1. Ag₂BaBi₂ (space group Cmme), substitutional indium impurity at the bismuth site (5-fold site), 1 out of 12: HSE06 (remark: doubtful) density of states within about 0.4 eV of the Fermi energy 0.276 states/eV per atom
2. PSb₂Sc₆ (space group P6̄2m): vdW-DF3-opt1 density of states within about 0.4 eV of the Fermi energy 1.229 states/eV per atom
3. Pt4NiPd3Ge4 (space group I-42m): r2SCAN density 13.32 g/cm^3, average nearest-neighbour interatomic distance 2.435 angstrom, lattice parameter a 5.335 angstrom, length of lattice vector c 12.69 angstrom, average nearest-neighbor distance around Ni (CN = 12) 2.685 angstrom, average nearest-neighbor distance around Pd (CN = 12) 2.727 angstrom
4. RuNi7 (space group Fm-3m), Pd substituting for Ru, 1 in 4: r2SCAN density of states within about 0.4 eV of the Fermi energy 1.117 states/eV per atom, spin polarisation near the Fermi level -63.35 %, net μ_spin per cell 26.41 Bohr magnetons, maximum site-projected spin moment 1.456 Bohr magnetons
5. alpha-Sn (space group Fd3̄m), substitutional hafnium atom, 1 out of 32: HISS density of states within about 0.4 eV of the Fermi energy 0.022 states/eV per atom
6. Ga3SeS2 (space group Cm): rVV10 CBM effective mass 0.13 mₑ
7. HfPt2S3Se3, N substituting for S (site 2 of 3) in a sheet, 1 in 9: TM calculated largest spacing between adjacent energy levels near the Fermi level 0.261 eV, calculated E_LUMO − E_HOMO 0.261 eV
8. Heusler Au₂HoIn: r2SCAN (remark: doubtful: the cell isn't fully relaxed) atomic volume 21 Å³/atom [measured: volume 20.27 Å³/atom (diffraction)]
9. SrIr2P2 (space group P32), Ni substituting for Ir (site 2 of 2), 1 in 18: BEEF-vdW (remark: doubtful: it includes the strain energy of another functional's geometry) ΔE_sub 0.6 eV
10. MgPbSSe (space group P2/m), neutral lead antisite on the sulfur site, supercell size: 32 atoms, reference: pure elements: r2SCAN defect formation energy 3.9 eV
11. (001) Rh₄Sr₃Zn₂ surface (space group C2/m), 8.3 Å slab: r2SCAN density of states within about 0.2 eV of the Fermi energy 0.923 states/eV per atom
12. (110) AuRu₂Y₃ surface (space group P4/mmm), 7.2 Å slab: r2SCAN surface energy σ 1.5 J m-2